DFT results

Compound & Symmetry & Case & Theory & Result & experimental value \\
\hline
orthorhombic In$_{2}$Ta$_{2}$O$_{5}$ & Imm2 & - & DFT-r2SCAN & ρ 7.27 g cm⁻³; ΔE vs. competing phases 134 meV per atom; cohesive energy per atom 6.15 eV atom⁻¹; density of states at the Fermi level 0.12 per eV per atom & - \\
GaSn2Sb & I-42m & - & r²SCAN+rVV10 & magnetization M 0.0 μB/atom & - \\
CoF3 & C2/m & - & derived from the RPA on the spins' coupling (on r²SCAN+U's orbitals) & energy gain of the best antiparallel spin arrangement over parallel alignment in the random phase approximation 122 meV per magnetic atom & - \\
MnAu & P4/mmm & - & DFT-r2SCAN & maximum on-site magnetic moment 4.20 μ_B; net magnetization 0.00 T; abs(P(E$_{F}$)) 0.00 %; min(E$_{non}$-FM) − E$_{FM}$ -115 meV per magnetic atom & ordered moment = 4.2 μB (body-centred tetragonal, c/a < 1, for Mn) \\
orthorhombic InTi$_{3}$N$_{5}$ & Cmcm & - & DFT-r2SCAN & ρ 5.77 g cm⁻³; ΔE vs. competing phases 127 meV per atom; cohesive energy per atom 5.71 eV atom⁻¹ & - \\
orthorhombic Ti$_{6}$AlC$_{4}$ & Cmcm & - & PBEsol+DMFT at 600 K with a fixed double counting & percentage of magnetic-ion-derived states at the poorer edge of the DMFT gap E$_{g}$, reported as 0 if E$_{g}$ is zero or set by a wide band 0.00 % & - \\
orthorhombic NiFeCrO$_{4}$ & Imma & start: r²SCAN & G0W0 from r²SCAN & r2SCAN+G0W0 band gap 2.23 eV; spin-conserving E$_{g}$^dir (G0W0/r²SCAN) 2.33 eV; CBM spin splitting (G0W0, r²SCAN starting point) 1.16 eV; valence band edge spin splitting (G0W0 on r2SCAN) 0.30 eV & - \\
cubic HgTi$_{2}$Te$_{4}$ & Fd$\bar{3}$m & - & DFT-r2SCAN & volume per atom 30 Å^3/atom & - \\
Cu5TeS4 & R3m & - & r²SCAN+rVV10 & formation enthalpy -0.2 eV atom⁻¹ & - \\
rhombohedral Na$_{3}$LiFe$_{4}$O$_{12}$ & R$\bar{3}$ & - & DFT-r2SCAN & bulk modulus 99 GPa & - \\
monoclinic Hf$_{5}$Ti$_{2}$B$_{2}$ & C2/m & - & DFT-r2SCAN & computed band gap 0.0 eV & - \\
tetragonal Ba$_{2}$MnSi$_{2}$O$_{7}$Cl & P4bm & - & DFT-HSE06 & volume per atom 15 Å^3/atom & volume = 14.99 Å³/atom (300 K, diffraction) \\
tetragonal NiS & P4$_{2}$/mmc & no spin & r²SCAN+rVV10 & formation enthalpy -0.4 eV atom⁻¹ & NiS (α): formation enthalpy = -82 kJ/mol \\
Sc2RhIr11Sn2B2 & P4mm & - & DFT-r2SCAN & ρ 16.42 g cm⁻³; cohesive energy per atom 6.67 eV atom⁻¹; density of states at the Fermi level 0.373 per eV per atom & - \\
hexagonal MoCrInC & P$\bar{6}$m2 & - & DFT-PBEsol & formation enthalpy 0.0 eV atom⁻¹ & - \\
orthorhombic CuCoAuSe$_{3}$ & Pca2$_{1}$ & - & r²SCAN+rVV10 & volume per atom 17 Å^3/atom & - \\
orthorhombic MgV$_{2}$O$_{5}$ & Cmcm & - & DFT-HSE06 & computed smallest valence-to-conduction band separation at the same k-point 3.86 eV & - \\
monoclinic AuHfTiO$_{5}$ & P2$_{1}$/c & - & r²SCAN+U & volume per atom 13 Å^3/atom & - \\
triclinic Re$_{3}$Se$_{4}$Cl & P$\bar{1}$ & - & DFT-HSE06 & computed band gap 1.7 eV & band gap = 1.58 eV (scanning tunnelling spectroscopy) \\
triclinic TiNb$_{4}$Te$_{2}$S$_{6}$ (0 0 1) & P$\bar{1}$ & - & DFT-r2SCAN & electron work function 3.9 eV & - \\
Zn2Fe7O12 & Imm2 & - & r²SCAN+U & formation enthalpy -1.7 eV atom⁻¹ & - \\
tetragonal Cd$_{3}$MnFe$_{4}$Ga$_{4}$S$_{16}$ & P$\bar{4}$2m & - & DFT-HSE06 & volume per atom 23 Å^3/atom & - \\
hexagonal ScHf$_{3}$N$_{5}$ & P6$_{3}$/mmc & - & DFT-r2SCAN & magnetization M 0.0 μB/atom & - \\
trigonal Mn$_{3}$ReO$_{8}$ & P$\bar{3}$m1 & - & DFT-r2SCAN & volume per atom 10 Å^3/atom & - \\